DFT results

Ir1 La1 O6 Sb1 (space group P-31c)
functional: PBEsol+SOC
largest spin moment on one atom: 0.116 μB
largest orbital moment on one atom, in size: 0.159 μB

zinc blende strontia
functional: RPA@r2SCAN
formation energy: -2.80 eV per atom
measured: SrO (Fm-3m): formation enthalpy = -592 kJ/mol, or -3.07 eV/atom (298 K)

layered perovskite Sr2VO4, -1% biaxial strain in the (100) plane
functional: GGA-PBEsol
net magnetic moment: 0.12 μB per atom

β-oxygen (space group R-3m)
functional: TPSSh
largest spin moment on one atom: 0.811 μB

Ca1 Mg1 O4 (space group R-3), P-1 order with 50% unlike pairs
functional: MACE-MPA-0 (machine-learned potential)
volume: 11.6 Å³ per atom

K1 O8 Se2 V1 (space group C2/m)
functional: GGA-PBEsol
largest spin moment on one atom: 1.707 μB

Al1 B5 N4 P2 (space group R3), -1% biaxial strain in the (0001) plane
functional: LDA
hole mass (harmonic mean over directions): 0.857 m_e

Pt1 S10 Ti4 (space group C2/m)
functional: r2SCAN+rVV10
calculated band gap: 0.37 eV

Ge4 Hf2 Ni4 Ti1 (space group Immm)
functional: HISS
volume: 14.2 Å³ per atom

Ba1 Sn1 (space group P4/mmm)
functional: GGA-PBEsol
volume: 34.5 Å³ per atom
measured: Ba1 Sn1 (Cmcm): volume = 38.53 Å³/atom (diffraction)

Rb3CrH6 (space group Fm-3m)
functional: r²SCAN
volume: 17.2 Å³ per atom

Ag1 Te2 Y1 (space group I-42d)
functional: SCAN
remark: doubtful: it includes the strain energy of another functional's geometry
formation energy: -0.83 eV per atom